{"compound": "beta-GaS", "space_group": "P63/mmc", "method": "optB86b-vdW", "calculated direct gap E_g,dir [eV]": 1.525, "experimental value": "smallest direct gap 2.83 eV (single crystal, 298 K, peak position, possibly excitonic, reflection peak)"}
{"compound": "hexagonal NbMo₂CN₂", "space_group": "P6̄m2", "system": "C-site O (OC), site fraction 1/4", "method": "DFT-PBEsol", "substitution energy [eV]": -0.21}
{"compound": "rhombohedral Sn₄As₃", "space_group": "R3̄m", "system": "Sn-site Ga (GaSn) (3-fold site), site fraction 1/16", "method": "DFT (r2SCAN)", "remark": "doubtful: it includes the strain energy of another functional's geometry", "substitution energy [eV]": 0.10}
{"compound": "Fe2CoNi", "space_group": "P4/mmm", "system": "(110) surface, 8.1 Å film", "method": "DFT (LDA)", "density of states within about 0.2 eV of the Fermi energy [states/eV per atom]": 0.983, "spin polarization ratio near the Fermi energy [%]": -53.79, "largest on-site spin moment [μ_B]": 2.740}
{"compound": "HfTiGe2", "space_group": "Amm2", "method": "PET-OMat-S (machine-learned potential)", "cell volume per atom [Å3/atom]": 17.6}
{"compound": "monoclinic Pb₂SnSe₃", "space_group": "P2/m", "system": "neutral Se vacancy defect (VSe) (site 2 of 4), 24-atom supercell, elemental reference states", "method": "DFT (LDA)", "remark": "doubtful", "defect formation enthalpy ΔH_f [eV]": 2.17}
{"compound": "monoclinic ordered In₀.₁₂₅Ga₀.₆₂₅Al₀.₂₅As", "space_group": "Pm", "method": "DFT-PBE", "calculated bandgap energy [eV]": 0.49}
{"compound": "Y2ScAlO6", "space_group": "R3", "system": "neutral O vacancy (next to 1 Al, 1 Sc and 2 Y), 40-atom cell, from the pure elements", "method": "SevenNet-l3i5 (machine-learned potential)", "defect formation enthalpy ΔH_f [eV]": 7.37}
{"compound": "hexagonal TlGaSSe", "space_group": "P6̄m2", "method": "rVV10", "cell length a [angstrom]": 3.931, "unit cell dimension c [angstrom]": 16.34}
{"compound": "cobalt blue (CoAl₂O₄)", "method": "DFT (r2SCAN)", "largest on-site spin moment [μ_B]": 2.634, "experimental value": "ordered moment 2.4 μB (spinel, powder, for Co, 1.6 K, zero-field 59Co NMR with measured hyperfine coupling)"}
{"compound": "SiGe₃H", "system": "freestanding sheet, Cl substituted for the outermost H atoms", "method": "DFT-PBEsol", "calculated bandgap energy [eV]": 0.18}
{"compound": "monoclinic ordered Ba₀.₅Ca₀.₅Al₃.₅Ga₀.₅", "space_group": "P2", "method": "DFT-PBE", "formation energy per atom [eV/atom]": -0.23}
{"compound": "Co2CdSi", "space_group": "P4/mmm", "method": "DFT-PBE", "C13 [GPa]": 104.6, "C33 [GPa]": 222.7, "C44 [GPa]": 79.63, "Voigt-Reuss-Hill Poisson ratio ν_VRH": 0.291, "speed of sound (longitudinal, polycrystalline) [km s⁻¹]": 5.553, "polycrystalline shear wave velocity [km s⁻¹]": 3.013}
{"compound": "Hf3ZrO8", "space_group": "Pmm2", "system": "neutral Hf vacancy (site 1 of 2), 24-atom cell, from the pure elements", "method": "SevenNet-0 (machine-learned potential)", "defect formation enthalpy ΔH_f [eV]": 15.56}
{"compound": "orthorhombic MgGeAs₂", "space_group": "Pna2₁", "system": "(010) facet, t_film = 4.2 Å", "method": "DFT-PBEsol", "γ_surf [J m⁻²]": 0.52}
{"compound": "monoclinic In₂Ga₄AlAuSb₈", "space_group": "Cm", "method": "DFT-PBE", "formation energy per atom [eV/atom]": -0.10}